Calculated properties

GeBiSbTe4 [P2] by PBE => average volume per atom 33.9 Å³ per atom
copper scandium oxide [R3m, #160] by PBE => average volume per atom 13.0 Å³ per atom; vs lab value: CuScO2 (P63/mmc): volume = 12.77 Å³/atom (50 K, diffraction)
B$_{2}$PSb [R3m, #160], at 8 GPa by PET-MAD-S 1.6 (machine-learned potential) => softest optical mode frequency at q = 0 (negative if unstable) 145.0 cm^-1
ordered KTa$_{0.5}$Nb$_{0.5}$O$_{3}$ [C2, #5] by r2SCAN => E$_{form}$ -2.78 eV/atom
CoLi$_{2}$O$_{4}$Ti [P-1, #2] by r2SCAN (remark: doubtful: it includes the strain energy of another functional's geometry) => E$_{form}$ -2.39 eV/atom
B$_{4}$CrHf$_{5}$Ru$_{10}$ [P4/m, #83] by PBE => E$_{form}$ -0.61 eV/atom
ordered MoReS$_{3.5}$Se$_{0.5}$ [P3m1, #156] by r2SCAN (remark: doubtful: it includes the strain energy of another functional's geometry) => E$_{form}$ -0.61 eV/atom
Ti2SiGe [Pmmm] by PBE => average volume per atom 15.5 Å³ per atom
O$_{6}$PbRu$_{2}$Sn [P4/mmm, #123] by r2SCAN+rVV10 (remark: doubtful: it includes the strain energy of another functional's geometry) => E$_{form}$ -1.08 eV/atom
NbO$_{6}$Zr$_{2}$ [P-3m1, #164] by MACE-MPA-0 (machine-learned potential) => bulk modulus B$_{0}$ 249 GPa
As$_{2}$B$_{5}$P$_{3}$ [R3m, #160] by PBEsol => softest optical mode frequency at q = 0 (negative if unstable) 105.6 cm^-1, average high-frequency dielectric constant 9.571, mean long-wavelength refractive index 3.094, optical anisotropy Δn (n$_{e}$ − n$_{o}$) 0.015
BInPSb [R3m, #160] by PBEsol => elastic stiffness coefficient c$_{13}$ 36.44 GPa, elastic stiffness coefficient c$_{33}$ 183.8 GPa, elastic stiffness coefficient c$_{44}$ 37.15 GPa, VRH Poisson's ratio 0.249, empirical Vickers hardness estimate 7.001 GPa, aggregate compressional wave velocity V$_{P}$ 5.086 km/s
Cs$_{2}$I$_{6}$Pd [Fm-3m, #225] by PBEsol => softest optical mode frequency at q = 0 (negative if unstable) 31.27 cm^-1
ordered Hf$_{0.6}$Zr$_{0.4}$C [C2/m, #12], +0.8% uniaxial strain along [001] by PBE => average DOS within approximately ±0.2 eV of the Fermi level 0.145 states/eV per atom, strain energy per atom 0.978 meV per atom, axial stress under uniaxial loading (tensile positive) 3.165 GPa
AgAuSn$_{2}$ [Pmma, #51] by r2SCAN (remark: doubtful: it includes the strain energy of another functional's geometry) => E$_{form}$ -0.03 eV/atom
AsBInSb [Pm, #6] by LDA => average DOS within approximately ±0.2 eV of the Fermi level 0.108 states/eV per atom